Computed values

Q: What does DFT (r2SCAN) give for orthorhombic NbMoTi2O8 (C222, No. 21)?
A: The cell length a is 5.494 angstrom, the length of lattice vector b is 9.792 angstrom, the c-axis length is 5.497 angstrom, the crystal density is 4.633 g/cm³, the average nearest-neighbor distance ⟨d_NN⟩ is 1.968 angstrom and the shortest center-to-vertex distance in the Nb coordination polyhedron is 1.951 angstrom.

Task: estimate the rev-vdW-DF2 result for trigonal ordered Hf0.75Zr0.25S1.25Te0.75 (P3m1, No. 156).
Answer: cell length a 3.726 angstrom, c-axis length 24.88 angstrom, crystal density 6.492 g/cm³ and average nearest-neighbor distance ⟨d_NN⟩ 2.633 angstrom

Q: What does DFT (r2SCAN) give for orthorhombic Ni2AgSn (Ama2, No. 40) (external pressure of 4 GPa)?
A: The cell length a is 4.376 angstrom, the length of lattice vector b is 9.631 angstrom, the c-axis length is 5.373 angstrom, the crystal density is 10.09 g/cm³, the average nearest-neighbor distance ⟨d_NN⟩ is 2.581 angstrom and the shortest center-to-vertex distance in the Sn coordination polyhedron is 2.576 angstrom.

Task: estimate the DFT (r2SCAN) result for orthorhombic VMoPt4 (Pmmm, No. 47).
Answer: cell length a 2.743 angstrom, length of lattice vector b 3.895 angstrom, c-axis length 8.318 angstrom, crystal density 17.32 g/cm³ and average nearest-neighbor distance ⟨d_NN⟩ 2.714 angstrom

Q: What does DFT (r2SCAN) give for monoclinic MgSiO3 (P2_1/c, No. 14) ((100)-plane biaxial strain: +1%)?
A: The cell length a is 18.18 angstrom, the length of lattice vector b is 8.909 angstrom, the c-axis length is 5.233 angstrom, the crystal density is 3.146 g/cm³, the average nearest-neighbor distance ⟨d_NN⟩ is 1.694 angstrom and the shortest center-to-vertex distance in the Si coordination polyhedron is 1.587 angstrom.
As measured, unstrained MgSiO3 (enstatite, Pbca) has a density of 3.2 g/cm³ (298 K).

Q: What does HSE06+D3 give for monoclinic SnGe2SSe5 (Cm, No. 8)?
A: The cell length a is 6.296 angstrom, the length of lattice vector b is 10.87 angstrom, the c-axis length is 6.300 angstrom, the crystal density is 5.320 g/cm³, the average nearest-neighbor distance ⟨d_NN⟩ is 2.505 angstrom and the lattice angle β of the conventional cell is 90.69 °.

Q: What does DFT (r2SCAN) give for rhombohedral W3Ti2Si2C7 (R3m, No. 160) (external pressure of 6 GPa)?
A: The cell length a is 3.167 angstrom, the c-axis length is 57.59 angstrom, the crystal density is 7.842 g/cm³, the average nearest-neighbor distance ⟨d_NN⟩ is 1.950 angstrom, the shortest center-to-vertex distance in the W coordination polyhedron is 1.972 angstrom and the largest W–ligand distance in the first coordination shell is 2.075 angstrom.

Q: What does DFT (r2SCAN) give for BaPtIrGe2 (I-4m2)?
A: The cell length a is 4.104 angstrom, the c-axis length is 13.05 angstrom, the crystal density is 10.12 g/cm³ and the average nearest-neighbor distance ⟨d_NN⟩ is 2.673 angstrom.

Q: What does DFT (r2SCAN) give for tetragonal TiNb4 (I4/m, No. 87)?
A: The cell length a is 7.344 angstrom, the c-axis length is 3.300 angstrom, the crystal density is 7.827 g/cm³, the average nearest-neighbor distance ⟨d_NN⟩ is 2.810 angstrom, the shortest center-to-vertex distance in the Ti coordination polyhedron is 2.889 angstrom and the largest Ti–ligand distance in the first coordination shell is 3.300 angstrom.

Q: What does DFT (r2SCAN) give for tetragonal TaNbCo3Al3 (P4mm, No. 99) ((001)-plane biaxial strain: +2%)?
A: The cell length a is 3.921 angstrom, the c-axis length is 7.245 angstrom, the crystal density is 7.925 g/cm³, the average nearest-neighbor distance ⟨d_NN⟩ is 2.490 angstrom, the shortest center-to-vertex distance in the Ta coordination polyhedron is 2.416 angstrom and the largest Ta–ligand distance in the first coordination shell is 2.416 angstrom.

Task: estimate the HSE06+D3 result for orthorhombic SnCl3Br (Pmn2_1, No. 31) (external pressure of 0.5 GPa).
Answer: cell length a 7.789 angstrom, length of lattice vector b 6.753 angstrom, c-axis length 6.388 angstrom, crystal density 3.014 g/cm³, average nearest-neighbor distance ⟨d_NN⟩ 2.319 angstrom and shortest center-to-vertex distance in the Cl coordination polyhedron 2.292 angstrom

Q: What does HSE06+D3 give for orthorhombic MnO3Cl (Cmc2_1, No. 36) (external pressure of 4 GPa)?
A: The cell length a is 6.615 angstrom, the length of lattice vector b is 9.655 angstrom, the c-axis length is 4.689 angstrom, the crystal density is 3.070 g/cm³, the average nearest-neighbor distance ⟨d_NN⟩ is 1.652 angstrom and the shortest center-to-vertex distance in the Cl coordination polyhedron is 2.058 angstrom.
As measured, MnO3Cl (Cmc21) has a = 7.154, b = 10.083, c = 5.009 Å (single crystal, single-crystal X-ray diffraction, on the paper's own axes).

Q: What does DFT (PBEsol) give for tetragonal MoCo2Cu (I4/mmm, No. 139)?
A: The cell length a is 3.672 angstrom, the c-axis length is 6.822 angstrom, the crystal density is 10.02 g/cm³ and the average nearest-neighbor distance ⟨d_NN⟩ is 2.506 angstrom.

Task: estimate the DFT (r2SCAN) result for hexagonal BaLi2Si (P6_3/mmc, No. 194).
Answer: cell length a 4.558 angstrom, c-axis length 10.86 angstrom, crystal density 3.046 g/cm³ and average nearest-neighbor distance ⟨d_NN⟩ 2.757 angstrom
In experiments on BaLi2Si (Pmmn), the density is 2.99 g/cm³ (X-ray density).

Task: estimate the DFT (PBEsol) result for tetragonal Rh6CuNiAl4 (I4/mmm, No. 139) ((001)-plane biaxial strain: +1.2%).
Answer: cell length a 4.240 angstrom, c-axis length 17.40 angstrom, crystal density 9.001 g/cm³, average nearest-neighbor distance ⟨d_NN⟩ 2.553 angstrom, shortest center-to-vertex distance in the Al coordination polyhedron 2.538 angstrom and largest Al–ligand distance in the first coordination shell 3.026 angstrom

Q: What does DFT (r2SCAN) give for tetragonal Mo4NbN4 (I4/m, No. 87)?
A: The cell length a is 6.770 angstrom, the c-axis length is 4.256 angstrom, the crystal density is 9.071 g/cm³ and the average nearest-neighbor distance ⟨d_NN⟩ is 2.153 angstrom.